DFT results

Task: estimate the PBEsol result for Sr2FeCuO6 [R-3].
Answer: E_form -1.8 eV/atom

Task: estimate the r2SCAN result for HfNb3C2N2 [P3m1].
Answer: E_form -0.8 eV/atom

Task: estimate the vdW-DF-cx result for SnSb2S2Te2 [R3m] (remark: doubtful: it includes the strain energy of another functional's geometry).
Answer: E_form -0.3 eV/atom

Task: estimate the HSE06 result for LuHf3Pd4 [Cm].
Answer: E_form -0.8 eV/atom

Q: What does AM05 give for Pd3Mg2In [P-3m1]?
A: The E_form is -0.7 eV/atom.

Q: What does MS2 give for KYPo2 [P63/mmc] (remark: doubtful: it includes the strain energy of another functional's geometry)?
A: The E_form is -1.1 eV/atom.

Q: What does PET-OMat-S (machine-learned potential) give for TaPt3 [Pm-3m]?
A: The E_form is -0.6 eV/atom.

Q: What does TM give for AgAlGeSe4 [I-4]?
A: The E_form is -0.4 eV/atom.

Task: estimate the r2SCAN+rVV10 result for ordered Mg0.25Hg0.75S [P-43m].
Answer: E_form -0.6 eV/atom

Task: estimate the PBEsol result for Fe3PdB2 [Fmm2].
Answer: E_form -0.2 eV/atom

Task: estimate the PBEsol result for Cu2CdGeSTe3 [Cm].
Answer: E_form -0.2 eV/atom

As measured, Au2O3 (Fdd2) has a formation enthalpy of -13 kJ/mol (powder, differential scanning calorimetry of thermal decomposition).
Q: What does r2SCAN give for Au2O3 [Fdd2] (remark: doubtful: two programs disagree under PBEsol)?
A: The E_form is -0.2 eV/atom.

Q: What does r2SCAN+D3(BJ) give for MgAg4P2 [P42/mnm]?
A: The E_form is 0.0 eV/atom.

Q: What does PBEsol give for LaCd2 [Fd-3m]?
A: The E_form is -0.4 eV/atom.

Q: What does SevenNet-0 (machine-learned potential) give for Fe5Al2 [R-3m]?
A: The E_form is -0.3 eV/atom.

Q: What does MACE-MPA-0 (machine-learned potential) give for Sr2CdO3 [I4/mmm]?
A: The E_form is -2.3 eV/atom.

Q: What does LDA give for LiPbNO [R3m]?
A: The E_form is -0.6 eV/atom.

Q: What does PBEsol give for In2AlGa2P4As [Cm]?
A: The E_form is -0.3 eV/atom.

Task: estimate the r2SCAN+D3(BJ) result for Zr2In [P63/mmc].
Answer: E_form -0.4 eV/atom

Task: estimate the BLYP result for Ba2CoAgC [P4/mmm].
Answer: E_form -0.1 eV/atom

Q: What does r2SCAN give for Y2VFeO2Se4 [C2/m] (remark: doubtful: the cell isn't fully relaxed)?
A: The E_form is -2.0 eV/atom.

Q: What does PBEsol give for AgPbP [R3m]?
A: The E_form is 0.3 eV/atom.

Q: What does WC give for ordered MgTe0.5Se0.5 [P4/nmm] (4/4 SL) (remark: doubtful: it includes the strain energy of another functional's geometry)?
A: The E_form is -1.0 eV/atom.

Task: estimate the HSE06 result for Ga3Al3P2As4 [P3m1] (remark: doubtful: it includes the strain energy of another functional's geometry).
Answer: E_form -0.6 eV/atom

Experiment gives HfPd (Cmcm) a formation enthalpy of -134.8 kJ/mol (high-temperature mixing calorimetry at 1400 K).
Q: What does PBEsol give for HfPd [P4/nmm]?
A: The E_form is -0.6 eV/atom.

Task: estimate the PBEsol result for CrRh4CuGa2 [P4/mmm].
Answer: E_form -0.4 eV/atom

Task: estimate the r2SCAN result for Cd4Zn2Al [I4/mmm].
Answer: E_form 0.2 eV/atom

Q: What does BEEF-vdW give for Si2CSn [Fmm2]?
A: The E_form is 0.4 eV/atom.

Q: What does LDA give for BaCu2Al [R-3m]?
A: The E_form is -0.2 eV/atom.

Task: estimate the AM05 result for TiPdNiSn [F-43m].
Answer: E_form -0.5 eV/atom

Task: estimate the RPA@r2SCAN result for La2AsSe [P4/mmm].
Answer: E_form -1.9 eV/atom

Task: estimate the LDA result for ScNi2Si2 [I4/mmm] (remark: doubtful: it includes the strain energy of another functional's geometry).
Answer: E_form -0.8 eV/atom